First-principles data

CdCoO$_2$ in P$\bar{4}$m2
functional: DFT-PBEsol
remark: not the ground state
magnetic moment per atom: 0.76 μB/atom

W3Mo5N8 in P-3m1, at 3 GPa
functional: DFT-r2SCAN
average volume per atom: 10.0 A^3/atom

tetragonal perovskite BaO$_3$Ti, -1.2% (110) biaxial strain
functional: DFT-PBE
strain energy per atom: 2.879 meV atom⁻¹
average in-plane stress (σ$_{xx}$ + σ$_{yy}$)/2 (tensile > 0): -2.976 GPa

InGa2Al2As5 in Cm, +2% uniaxial strain along [010], other dimensions held
functional: PET-OMAD-S (machine-learned potential)
strain energy per atom: 3.180 meV atom⁻¹
uniaxial tensile stress (negative in compression): 2.131 GPa

cinnabar-type HgTe
functional: PET-MAD-S 1.6 (machine-learned potential)
frequency of the lowest Γ-point optical mode (negative values denote imaginary frequencies): 21.80 cm⁻¹

I$_2$Li$_4$PbSe$_2$ in P4/mmm, +3.6% [100] uniaxial strain
functional: DFT-PBE
strain energy per atom: 3.422 meV atom⁻¹
uniaxial tensile stress (negative in compression): 1.123 GPa

F$_3$Li$_2$Na in P2/m, +1% (010) biaxial strain
functional: HSE06@PBE
computed electronic band gap: 9.71 eV

CdS in P6$_3$/mmc, +3% (11$\bar{2}$0) biaxial strain
functional: PBEsol+D3
average volume per atom: 20.3 A^3/atom
lab value: unstrained CdS (F-43m): volume 24.81 Å³/atom (diffraction)